Simulation summary

Within HSEsol, a neutral S-site vacancy (site 2 of 4) in ordered PtSSe0.5Te0.5 in Cm (36-site supercell) is found to have a DOS near EF (about ±0.4 eV) of 0.161 states/eV per atom.

Ti7VMo4Co4 in Amm2 (mid pair) was studied in r²SCAN, where its d_min(V–V) equals 4.291 Å.

Y3Te2S2 in C2/m was studied in HSE06, where its calculated bandgap equals 0.00 eV.

Within GAM, the (11-20) face of BaRhPd2Ga4 in R-3m (10.6 Å thin film) (remark: doubtful: it includes the strain energy of another functional's geometry) is found to have an E_surf of 0.78 J/m².

Within r²SCAN, substitutional Cd on the Mg site in BaSr2Mg in C2/m (substituted fraction x = 1/8) is found to have a DOS near EF (about ±0.4 eV) of 1.060 states/eV per atom.

A neutral Zn-on-Ca antisite defect (12-fold site) in Ca2Ag5Zn2 in P4/mmm (36-site supercell) was studied in WC, where its DOS near EF (about ±0.4 eV) equals 0.370 states/eV per atom.

Within r²SCAN, the (110) face of In2AsBi in I-42d (9.2 Å thin film) is found to have a CBM depth below vacuum of 3.93 eV.

Mn substituting for Ta in TaCo2 in Fd-3m (12.5% Mn) was studied in HSE06, where its DOS near EF (about ±0.4 eV) equals 0.500 states/eV per atom, its spin polarization P close to the Fermi level equals 7.97 %, its total spin magnetic moment of the cell equals 38.32 μ_B and its largest atomic spin magnetic moment equals 4.116 μ_B.

Substitutional Cd on the Zn site in KZn2BO3Br2 in R32 (substituted fraction x = 1/14) was studied in HSEsol, where its calculated maximum gap around the Fermi energy equals 5.052 eV and its calculated energy gap between occupied and unoccupied states equals 5.052 eV. As measured, undoped KZn2BO3Br2 (R32) has an optical gap of 5.93 eV (UV absorption).

Within PBEsol, a (100)-oriented film of ScHfCu (~8 Å thick, outermost Cu replaced by Li) is found to have a spin polarization P close to the Fermi level of 0.83 %.

The (111) face of lithium hexahydridoplatinate(IV) in Fm-3m (11.4 Å thin film) was studied in WC, where its IP equals 6.33 eV.

Within HSE06, the (11-20) face of Ti2Cr2C3N in R-3m (7.3 Å thin film) is found to have a DOS near EF (about ±0.2 eV) of 0.282 states/eV per atom.

Within r²SCAN, a neutral Ti-site vacancy (site 3 of 3) in Ti5TaAl2C4 in P-3m1 (48-site supercell) is found to have a mean outward relaxation of the nearest neighbours around the defect of 0.093 Å and a maximum displacement of a host atom from its unrelaxed position of 0.094 Å.

Within r2SCAN+SOC, substitutional Li on the Pd site (11-fold site) in Pd2Ge in P31m (substituted fraction x = 1/18) is found to have a DOS near EF (about ±0.4 eV) of 0.198 states/eV per atom.

Within PBEsol, the (11-20) face of Sn2Si7C in R3m (7.7 Å thin film) is found to have a DOS near EF (about ±0.2 eV) of 0.340 states/eV per atom.

Within r2SCAN+rVV10, RbKZnGe in Amm2 is found to have a calculated maximum gap around the Fermi energy of 0.553 eV and a calculated energy gap between occupied and unoccupied states of 0.553 eV.

Substitutional Sb on the Ge site in TiIrGe in P-6m2 (substituted fraction x = 1/12) was studied in optB88-vdW (remark: doubtful: it includes the strain energy of another functional's geometry), where its ΔE_sub equals 1.20 eV.

Cd4ZnHgSe5Te in Cm was studied in PET-MAD-S 1.6 (machine-learned potential), where its ΔEf equals -0.66 eV atom⁻¹.

A neutral Cd-on-Zn antisite defect in ordered Mg0.4Cd0.2Zn0.4Se in I-4m2 (30-site supercell) was studied in r²SCAN, where its mean outward relaxation of the nearest neighbours around the defect equals 0.162 Å and its maximum displacement of a host atom from its unrelaxed position equals 0.163 Å.

Within r²SCAN, a neutral Ni interstitial in Zr3Ti4NiSi8 in Pm (32-site supercell) (remark: doubtful: the average over energy may be far from the value at the Fermi level itself, and can even change the other way) is found to have a DOS near EF (about ±0.4 eV) of 0.417 states/eV per atom.

Within PET-OMat-S (machine-learned potential), CdIn2SnP4 in I-42m is found to have a volume of 26.3 Å3/atom.

Within HSE06, the (100) face of LaNiAs2 in P4/nmm (7.9 Å thin film) (remark: doubtful: it includes the strain energy of another functional's geometry) is found to have an E_surf of 0.84 J/m².

The (010) face of Ba2SrReO6 in C2/m (11.9 Å thin film) was studied in r2SCAN+D3(BJ), where its electron work function equals 2.54 eV.

Within PBEsol, the (010) surface of KNaPdS2 in Cmc21 (5.5 Å film) is found to have an E_surf of 0.40 J/m².